Computed values

WC run on Au2AgSn4 (space group R-3m), on the lattice of Pt2AgSn4 finished: calculated band gap = 0.00 eV
HSE06 run on chalcopyrite AGS finished: calculated band gap = 2.27 eV [measured: band gap = 2.64 eV (optical absorption edge)]
HSE06 run on Pb2Si2CGe3 (space group Cmm2, orthorhombic), same cell size and shape as Sn2Si2CGe3 finished: calculated band gap = 0.00 eV
evGW0@r2SCAN run on SnPt2S3Se3 (space group P3m1, trigonal) finished: calculated band gap = 1.32 eV
HSE06 run on W2Mo (space group Cmcm), +1.6% biaxial strain in the (001) plane finished: calculated band gap = 0.00 eV
r2SCAN run on Ni3AgSb2Bi (space group Cm), +0.75% uniaxial strain along [001] finished: calculated band gap = 0.00 eV
HSE06 run on GaAl3BAs5 (space group R3m, rhombohedral), R3m-type order, 21% pairs of dissimilar atoms finished: calculated band gap = 1.02 eV
DSH run on C10F8 (space group P2_1/c, monoclinic) finished: calculated band gap = 5.96 eV
HSE03 run on HfPdSi (space group Pnma, orthorhombic), -3% (001) biaxial strain finished: calculated band gap = 0.00 eV
rMS-RPBEl run on TiRu2Al5 (space group Pmmm, orthorhombic) finished: calculated band gap = 0.00 eV
OFR2 run on Zr2TaMoGe2 (space group Pmc2_1, orthorhombic) finished: calculated band gap = 0.00 eV
LDA run on TiNb3Co7Cu (space group R3m, rhombohedral), -4.5% uniaxial strain parallel to [11-20] finished: calculated band gap = 0.00 eV